Compound  Space group  Case  Method  Result  lab value
CO2  I-4m2  -  DFT (PBE)  formation energy per atom -0.87 eV/atom  -
GaY$_3$N$_4$  P$\bar{4}$3m  -  DFT (PBE)  isotropic Poisson ratio (VRH) 0.369; longitudinal acoustic velocity (polycrystalline average) 5.724 km/s; polycrystalline shear wave velocity 2.607 km/s; Debye temperature derived from elastic moduli 342.8 K  -
GaAlP$_2$  P3m1  -1.6% [0001] uniaxial strain  DFT (PBE)  lowest zone-center optical phonon frequency (negative if imaginary) 87.89 cm-1  -
W2NbCN2  Pm  -  DFT (PBE)  volume 11.3 Å^3/atom  -
CSiO$_4$  Cmmm  -  SevenNet-l3i5 (machine-learned potential)  lowest zone-center optical phonon frequency (negative if imaginary) -124.8 cm-1  -
Ga$_3$AlN$_4$  Pm  -2.25% (001) biaxial strain  GLLB-SC  theoretical lowest direct band-gap energy E$_{dir}$ 3.827 eV  Ga3AlN4 (alloy, P63mc): band gap 3.95 eV (film, 106 nm, 300 K, spectroscopic ellipsometry)
L10 NiFe  P4/mmm  at 1.5 GPa  DFT (PBEsol)  dilatation ΔV/V -0.740 %  -
La2Y2Lu2O9  P3m1  +1.2% uniaxial strain along [0001]  MACE-MPA-0 (machine-learned potential)  energy relative to the unstrained structure 0.753 meV per atom; applied uniaxial stress (σ > 0 for tension) 1.418 GPa  -
ScAlO3  R3c  -3.6% uniaxial strain along [0001]  DFT (PBEsol)  ε(0) 15.8  -
CdZn$_3$Se$_4$  P3m1  lattice parameters set to CdZn$_3$S$_4$ values  HSE06@PBE  theoretical lowest direct band-gap energy E$_{dir}$ 2.140 eV  CdZn3Se4 (alloy, F-43m): band gap 2.46 eV (film, 15 K, photoluminescence)
Pb$_4$HfZrSn$_2$O$_{12}$  Amm2  -0.5% (100) biaxial strain  PET-OMAD-S (machine-learned potential)  energy relative to the unstrained structure 0.601 meV per atom; direction-averaged in-plane stress σ$_{ip}$ (positive for tension) -1.391 GPa  -
monoclinic ordered CdS₀.₂₅Se₀.₂₅Te₀.₅  Pm, #6  at 2 GPa  r²SCAN+D3(BJ)  volume 29.4 Å^3/atom  -
ZrNbW$_2$N$_4$  Pmm2  -  PET-OMat-S (machine-learned potential)  isotropic shear modulus μ (Hill approximation) 168.7 GPa; E$_{Hill}$ 432.5 GPa; isotropic Poisson ratio (VRH) 0.282; longitudinal acoustic velocity (polycrystalline average) 6.890 km/s; polycrystalline shear wave velocity 3.797 km/s; Debye temperature derived from elastic moduli 570.3 K  -
CdZn5S6  P3m1  at 1.5 GPa  r2SCAN meta-GGA  m$_h$* (harmonic average over directions) 0.625 m0  -
In$_5$Al$_2$P$_2$As$_5$  R3m  -1% [0001] uniaxial strain  GFN1-xTB (tight binding)  volume 25.3 Å^3/atom  -
TiVO$_4$  Pmmm  -0.5% (001) biaxial strain  DFT (PBE)  theoretical band gap E$_g$ 0.00 eV  -